Computed values

lead cadmium tin sulfide (Pb2CdSn2S5) (space group R-3m), -0.75% biaxial strain parallel to (0001) | r²SCAN | unit-cell edge length a 4.083 angstrom | lattice parameter c 50.57 angstrom | calculated density 6.309 g/cm3 | nearest-neighbor distance averaged over all atoms 2.877 angstrom | minimum first-shell coordination distance d_min of Sn 2.891 angstrom | largest Sn–ligand distance in the first coordination shell 2.906 angstrom
intermetallic Pt3Ag (space group C2/m) | r²SCAN | unit-cell edge length a 4.792 angstrom | b lattice parameter 2.770 angstrom | lattice parameter c 9.568 angstrom | calculated density 18.39 g/cm3 | nearest-neighbor distance averaged over all atoms 2.767 angstrom | average distance d_avg from Pt to the 12 nearest atoms 2.804 angstrom
ordered Sn0.5Ge0.125Si0.375 (space group Pmm2) | r²SCAN | unit-cell edge length a 4.244 angstrom | b lattice parameter 4.280 angstrom | lattice parameter c 12.11 angstrom | calculated density 4.770 g/cm3 | nearest-neighbor distance averaged over all atoms 2.572 angstrom
Ba2Bi2O2S3 (space group C2/m), -1.5% biaxial strain parallel to (100) | r²SCAN | unit-cell edge length a 13.76 angstrom | b lattice parameter 4.019 angstrom | lattice parameter c 9.691 angstrom | calculated density 6.180 g/cm3 | nearest-neighbor distance averaged over all atoms 2.435 angstrom | minimum first-shell coordination distance d_min of O 2.064 angstrom
intermetallic YPd2Al (space group P63/mmc) | r²SCAN | unit-cell edge length a 4.349 angstrom | lattice parameter c 9.139 angstrom | calculated density 7.293 g/cm3 | nearest-neighbor distance averaged over all atoms 2.698 angstrom | minimum first-shell coordination distance d_min of Y 2.965 angstrom | largest Y–ligand distance in the first coordination shell 2.993 angstrom [observed: a = 4.339, c = 9.105 Å (single crystal, single-crystal X-ray diffraction)]
K2MgH3F (space group Immm), P = 6 GPa | r²SCAN | unit-cell edge length a 3.761 angstrom | b lattice parameter 3.926 angstrom | lattice parameter c 12.67 angstrom | calculated density 2.210 g/cm3 | nearest-neighbor distance averaged over all atoms 2.095 angstrom | minimum first-shell coordination distance d_min of F 1.963 angstrom
Fr5CuO2Po (space group P4/mmm), +0.5% uniaxial strain along [110] | r²SCAN | unit-cell edge length a 6.155 angstrom | lattice parameter c 9.731 angstrom | calculated density 6.395 g/cm3 | nearest-neighbor distance averaged over all atoms 2.772 angstrom | minimum first-shell coordination distance d_min of O 1.791 angstrom | largest O–ligand distance in the first coordination shell 1.791 angstrom
La2Y2O4TeSe (space group Amm2), -1% biaxial strain parallel to (001) | r²SCAN | unit-cell edge length a 5.565 angstrom | b lattice parameter 5.566 angstrom | lattice parameter c 12.76 angstrom | calculated density 6.102 g/cm3 | nearest-neighbor distance averaged over all atoms 2.495 angstrom | minimum first-shell coordination distance d_min of Y 2.236 angstrom